Simulation summary

Formula, Symmetry, Case, observed, Theory, Remark, net magnetization [μB/atom]
Ba2CuNiO4, #12, -3% biaxial strain parallel to (001), -, r²SCAN, -, 0.12
TiNb2Mn3, #123, -, -, HSE06, -, 0.01
Ca2CoO3, #71, -, -, BEEF-vdW, -, 0.22
Fe2BiNbO6, #146, -, -, r²SCAN, -, 0.80
RhCo3Zn4, #123, -, -, LDA, -, 0.26
ZrCo2Al, #139, -, "ZrCo2Al (L2_1, Fm-3m): saturation moment per atom 0.152 μB", HISS, -, 0.77
VInSbF6, P3, "+2% biaxial strain in the (0001) plane, other dimensions held", -, r²SCAN, -, 0.33
CsCl-type CoSi, Pm-3m, +4.5% shear strain between [001] and [110], -, OFR2, -, 0.35
CrZrCN, #160, -, -, rSCAN, not the ground state, 0.68
Mn2CoGe, F-43m, +1.5% uniaxial strain along [001], "unstrained Mn2CoGe (F-43m): saturation moment per atom 0.7475 μB (polycrystal, 5 K, SQUID)", r²SCAN, -, 2.23
L21 TaCo2Ga, -, -3.6% biaxial strain parallel to (001), -, r²SCAN, -, 0.50
Cs2CrF5, #123, -, -, HISS, -, 0.00
MoAs2, #205, -, -, r²SCAN, -, 0.73
Ti3Te4, #166, -, -, vdW-DF-C09, -, 0.48
VCu3, Pm-3m, -, -, rSCAN, -, 0.85
MgMnPt2, #47, at 1.5 GPa, -, rSCAN, -, 0.00